Computed values

We ran PBE on Ba2SiO4 (dibarium silicate) (space group P-3m1) and found that its volume per atom is 17.6 A^3/atom. In experiments on Ba2SiO4 (Pnma), the volume is 15.84 Å³/atom (diffraction).
When Ca2Ni3F12 (space group R3) is calculated with r²SCAN+U, the volume per atom is 12.8 A^3/atom.